Computed values

We ran GGA-PBEsol on monoclinic AgBi$_3$O$_6$ (P2/m) and found that its cell volume per atom is 15.0 Å3/atom.
When trigonal NaFeO$_6$I (P312) (at p = 5 GPa) is calculated with PET-OMat-S (machine-learned potential), the cell volume per atom is 12.3 Å3/atom.
Measurements on unstrained CdS (F-43m) find a volume of 24.81 Å³/atom (diffraction). When zinc-blende cadmium sulfide (uniaxial strain ε = +3% along [110]) is calculated with LDA, the cell volume per atom is 24.3 Å3/atom.
Experimentally, unstrained YCo2 (Fd-3m) has a volume of 15.65 Å³/atom (diffraction). When cubic Laves phase YCo$_2$ (-0.8% biaxial strain parallel to (111)) is calculated with GGA-PBEsol, the cell volume per atom is 14.4 Å3/atom.
When TiAlO3 (Pnma) (+3% uniaxial strain along [010]) is calculated with GGA-PBEsol, the cell volume per atom is 9.1 Å3/atom.
We ran GGA-PBEsol on trigonal Pt$_2$NiCoAl$_6$ (P3m1) and found that its cell volume per atom is 14.7 Å3/atom.
We ran bond-order (force field) on cubic Cd$_4$Te$_3$Se (P$\bar{4}$3m) (+0.8% biaxial strain parallel to (001)) and found that its cell volume per atom is 32.5 Å3/atom.
When cubic TaRuCoGa (F$\bar{4}$3m) (-2% biaxial strain parallel to (111)) is calculated with OFR2, the cell volume per atom is 13.4 Å3/atom.
We ran PET-OMat-S (machine-learned potential) on tetragonal Sr$_6$CTeCl$_6$ (P4/mmm) and found that its cell volume per atom is 32.2 Å3/atom.
We ran HSE12s on tetragonal Rh$_3$IrAl$_4$ (P4/mmm) (at p = 10 GPa) and found that its cell volume per atom is 12.5 Å3/atom.
We ran r²SCAN on rhombohedral Sc$_3$InAlN$_5$ (R3m) (-0.75% biaxial strain parallel to (10$\bar{1}$0)) and found that its cell volume per atom is 11.0 Å3/atom.
When tetragonal Rh$_3$Ag$_2$In (P4/mmm) is calculated with r²SCAN, the cell volume per atom is 15.9 Å3/atom.
In the lab, unstrained TiO (Fm-3m) shows a volume of 9.11 Å³/atom (diffraction). We ran GGA-PBEsol on epsilon-titanium monoxide (+1.5% biaxial strain parallel to (0001)) and found that its cell volume per atom is 10.3 Å3/atom.
When monoclinic Ca$_2$CuF$_8$ (C2/m) (+2% biaxial strain parallel to (010)) is calculated with GGA-PBEsol, the cell volume per atom is 13.3 Å3/atom.
Experiment gives unstrained C4H5N3O2 (P1) a volume of 9.69 Å³/atom (105 K, diffraction). We ran r2SCAN+D3(BJ) on triclinic C$_4$H$_5$N$_3$O$_2$ (P1) (uniaxial strain ε = +3% along [100]) and found that its cell volume per atom is 9.3 Å3/atom.
When naldrettite (Pd$_2$Sb) is calculated with HSE06, the cell volume per atom is 17.3 Å3/atom.